First-principles data

SOGGA predicts that HgMnSeTe (P3m1) has an average volume per atom of 29 Å³ per atom.
rev-vdW-DF2 predicts that germanium ditelluride (P63mc) has an average volume per atom of 28 Å³ per atom.
SevenNet-l3i5+D3(BJ) (machine-learned potential) gives C11H7N (P21) (remark: doubtful: it relaxed to a cell whose proportions differ from the given one's by over 8%) an average volume per atom of 10 Å³ per atom. Measurements on it find a volume of 10.20 Å³/atom (100 K, diffraction).
DFT-PBEsol predicts that Y2Ru2O7 (Fd-3m) (remark: doubtful) has an average volume per atom of 12 Å³ per atom.
PET-OMat-S (machine-learned potential) predicts that Rh2MnSe6 (C2/m) has an average volume per atom of 19 Å³ per atom.
HISS predicts that YRu2Cd3 (P6/mmm) (at 10 GPa) has an average volume per atom of 18 Å³ per atom.
SevenNet-l3i5 (machine-learned potential) gives Sc5Co4Ga (P4/mmm) (+0.8% uniaxial strain along [100]) an average volume per atom of 16 Å³ per atom.
MACE-MPA-0 (machine-learned potential) predicts that ZrRuCoGa (P42/mmc) has an average volume per atom of 15 Å³ per atom.
hybrid DFT (HSE06) gives Hg3ZnTe4 (Amm2) an average volume per atom of 34 Å³ per atom.
DFT-PBEsol predicts that AgCdGaTe2Se (Cc) (+3% biaxial strain in the (100) plane) has an average volume per atom of 30 Å³ per atom.
PET-OMat-S (machine-learned potential) gives Cu5SnSi (P4/mmm) (-2% uniaxial strain along [110]) an average volume per atom of 14 Å³ per atom.
DFT (r2SCAN) predicts that MgBi2O4 (C2/m) has an average volume per atom of 14 Å³ per atom.